1. monoclinic Ta3NbS8 [C2/m, #12]: rev-vdW-DF2 ΔH_f -1.23 eV per atom
2. SnSi2Ge3 [I-4m2], (100) surface, 6.1 Å film, hydrogen-capped: LDA (remark: doubtful: it includes the strain energy of another functional's geometry) excess energy per unit surface area vs. the bulk and free H2 molecules 0.112 J/m2
3. monoclinic Ni3Sn2Bi2 [C2/m, #12], (001)-oriented surface, 15.7 Å slab: r²SCAN average nearest-neighbor distance ⟨d_NN⟩ 2.613 Å, slab thickness between the outermost nuclei 13.50 Å, minimum atomic pair distance r_min 2.515 Å
4. Mg4ZnO5 [I4/mmm], (110) surface, 8.5 Å film: GGA-PBEsol specific surface energy 0.96 J/m2
5. trigonal WMoSe3Te [P3m1, #156]: HSEsol calculated largest gap near E_F 1.096 eV, calculated electronic gap between occupied and empty levels 1.096 eV
6. delafossite CuScO2 [R-3m, #166], (10-10)-oriented surface, 3.7 Å slab: GGA-PBEsol calculated energy gap 0.00 eV; vs experiment: bulk CuScO2 (3-layer polytype, R-3m): optical gap = 3.88 eV (powder, UV-vis absorption spectra)
7. monoclinic Mg4Zn3O7 [C2/m, #12]: GGA-PBEsol electron effective mass 0.28 mₑ
8. orthorhombic Ag2PdO2 [Immm, #71], neutral Pd-site vacancy (VPd), 35-atom supercell, referenced to the pure elements: PET-OMAD-S (machine-learned potential) formation enthalpy 0.86 eV
9. wurtzite SnC, (11-20)-oriented surface, 5.3 Å layer with hydrogen surface passivation: GGA-PBEsol valence band maximum below the vacuum level 5.00 eV
10. VSnS4 [P2/m]: optB88-vdW magnetic moment per atom 0.12 μB/atom
11. monoclinic HfZr5N6 [C2/m, #12], F at the N position (FN) (next to 2 Hf and 4 Zr), 8.33% F substitution: r²SCAN+SOC density of states within about 0.4 eV of the Fermi energy 0.320 states/eV per atom
12. trigonal AgGaSeTe [P3m1, #156], (11-20)-oriented surface, 7.7 Å slab: GGA-PBEsol (remark: doubtful: the cells may differ in a second way, such as a distortion that only some of them made, so their differences needn't come from the stated change) specific surface energy -0.17 J/m2
13. trigonal WMoS3Se [P3m1, #156], neutral W antisite on the Mo site (WMo), 24-atom supercell: LDA calculated largest gap near E_F 0.649 eV, calculated electronic gap between occupied and empty levels 0.649 eV
14. monoclinic CuGaW2O8 [P2, #3], N at the O position (NO) (site 3 of 4), 6.25% N substitution: r²SCAN cell parameter a 4.596 Å, cell length b 5.688 Å, lattice parameter c 4.914 Å, mean dopant-site bond length (CN = 3) 1.919 Å, lattice volume change on a per-atom basis 0.131 %
15. YTlBr4 [Cmmm], (010) surface, 10.5 Å film: HSE06@PBE calculated energy gap 4.35 eV
16. monoclinic MgCd4ZnSe6 [Pm, #6]: LDA avg. distance from Se to its 4 NNs 2.567 Å
17. rhombohedral InAl4P3As2 [R3m, #160]: HSE calculated largest gap near E_F 1.962 eV, calculated electronic gap between occupied and empty levels 1.962 eV
18. Y2TaNbO8 [C2], neutral Y vacancy (site 1 of 2), 24-atom cell: GGA-PBEsol (remark: doubtful: the cell, or its vacuum, may be too small for this result) calculated largest gap near E_F 2.990 eV, calculated electronic gap between occupied and empty levels 0.000 eV
19. tetragonal Ta2NbRu3 [P4/mmm, #123], (110)-oriented surface, 8.7 Å slab: GGA-PBE density of states within about 0.2 eV of the Fermi energy 0.627 states/eV per atom
20. orthorhombic GaAl3N4 [Pmn2_1, #31], (100)-oriented surface, 4.7 Å slab: GGA-PBEsol electron affinity 3.65 eV
21. VCrAs2 [Pmc21], P substituting for As (next to 2 As, 2 Cr and 4 V), 12.5% P: GGA-PBEsol density of states within about 0.4 eV of the Fermi energy 0.794 states/eV per atom
22. EuGe2-type BaSi2, (11-20)-oriented surface, 4.1 Å slab: r²SCAN (remark: doubtful) density of states within about 0.2 eV of the Fermi energy 0.239 states/eV per atom
23. theta-Al2O3 [C2/m], (100) surface, 17.4 Å film: TPSS valence band maximum below the vacuum level 6.85 eV
24. Nb3CN2 [I4/mmm], Ta substituting for Nb (next to 1 C and 5 N), 16.7% Ta: GGA-PBEsol cell parameter a 3.114 Å, lattice parameter c 13.23 Å, mean dopant-site bond length (CN = 6) 2.192 Å, lattice volume change on a per-atom basis 0.116 %